Calculated properties

α-Ga2O3 (space group R-3c) was studied in DFT-LDA (remark: doubtful: it includes the strain energy of another functional's geometry), where its formation energy equals -2.19 eV per atom. As measured, Ga2O3 (monoclinic, C2/m) has a formation enthalpy of -1089.1 kJ/mol (298 K).
A (001)-oriented surface of rock-salt zirconium(IV) carbide (14.0 Å film) was studied in r2SCAN+rVV10 (remark: doubtful: it includes the strain energy of another functional's geometry), where its surface energy equals 1.97 J/m². In experiments on ZrC (Fm-3m), the mean surface energy is 0.9 J/m².
A (110)-oriented surface of tetragonal ordered Mg0.5Zn0.5O (space group #123) (10.7 Å film) was studied in PBE0@PBE (remark: doubtful: the step to a band edge, which was taken from another method's bands, may not hold here), where its ionization energy equals 6.40 eV.
Within GGA-PBE, a film, in (110) orientation, of columbium (about 12 Å thick, with Ag for the outermost Nb) is found to have a work function of 4.05 eV.
Within GGA-PBE, rhombohedral CGeSi2 (space group #160) is found to have a volume of 16.2 Å³ per atom.
Within r²SCAN, the (010) surface of SnGeTe2 (space group Cm) (8.6 Å film) is found to have an ionization energy of 4.86 eV.
Within DFT-LDA, a neutral S_Mo center (next to 3 S and 3 Se) in trigonal ordered MoS0.5Se1.5 (space group #156) (24-atom cell, from the pure elements) (remark: doubtful: it includes the strain energy of another functional's geometry) is found to have a formation energy of 5.28 eV.
A (11-20)-oriented surface of trigonal ordered Na1.5Li1.5Sb (space group #156) (5.1 Å film) was studied in HSE06@PBE (remark: doubtful: the k-mesh, or the interpolation on it, may be too coarse), where its ionization energy equals 2.79 eV.
A (001)-oriented surface of CrB-type molybdenum monoboride (9.2 Å film) was studied in GGA-PBEsol, where its mean distance to the nearest neighbour equals 2.035 Å, its distance between the film's outermost nuclei equals 7.606 Å and its shortest distance between two atoms equals 1.788 Å.
monoclinic GeN2OSi (space group #8) was studied in GGA-PBE, where its formation energy equals -1.08 eV per atom.
Within DFT-LDA, a (010)-oriented surface of orthorhombic ordered Hf0.5Ti0.5Ge (space group #38) (7.5 Å film) is found to have a density of states within about 0.2 eV of the Fermi level of 0.747 states/eV per atom.
A neutral Vac_Si center (site 1 of 2) in monoclinic ordered Ge1.5Si1.5N4 (space group #5) (28-atom cell) was studied in GGA-PBE, where its net spin moment of the cell equals 4 μB.
monoclinic Al2InO8ScZn2 (space group #6) was studied in GGA-PBE (remark: doubtful), where its hole mass (harmonic mean over directions) equals 1.936 m_e.
An atomically thin sheet of rhombohedral BiSbSeTe2 (space group #160) (1 layer) was studied in LAK (remark: doubtful: it includes the strain energy of another functional's geometry), where its formation energy equals -0.13 eV per atom.
Bi substituting for Te in Hg5S4Te (space group I-4m2) (1 in 5) was studied in HSE03 (remark: doubtful), where its net spin moment of the cell equals 1 μB.
tetragonal silicon(IV) oxide (space group #82) was studied in non-SCC DFTB (tight binding) (remark: doubtful), where its volume equals 14.9 Å³ per atom. Measurements on SiO2 (P3221) find a volume of 12.58 Å³/atom (298 K, diffraction).
Within optB88-vdW, α-quartz GeO2 (space group P3221) is found to have a volume of 13.6 Å³ per atom. In the lab, it shows a volume of 13.54 Å³/atom (298 K, diffraction).
hexagonal S2SbSe2Ta (space group #187) was studied in DFT-LDA (remark: doubtful: it includes the strain energy of another functional's geometry), where its formation energy equals -0.41 eV per atom.
An atomically thin sheet of orthorhombic ordered WS1.5Se0.5 (space group #31) (2 layers) was studied in DFT-LDA, where its hole mass (harmonic mean over directions) equals 0.955 m_e.
trigonal Cl6LiRb2Rh (space group #164) was studied in PET-MAD-S 1.6 (machine-learned potential), where its formation energy equals -1.74 eV per atom.
Within GGA-PBEsol, a (010)-oriented surface of monoclinic ordered Na0.5Li0.5YSe2 (space group #12) (10.1 Å film) is found to have an ionization energy of 4.67 eV.
A film, in (110) orientation, of indium monoantimonide (about 9 Å thick, with P for the outermost Sb) was studied in HSE, where its ionization energy equals 5.23 eV.
Within GGA-PBEsol, a (11-20)-oriented surface of trigonal Ba2CaF6 (space group #164) (6.3 Å film) is found to have an ionization energy of 6.26 eV.
A (001)-oriented surface of trirutile magnesium ditantalate (13.8 Å film) was studied in GGA-PBE, where its ionization energy equals 7.61 eV.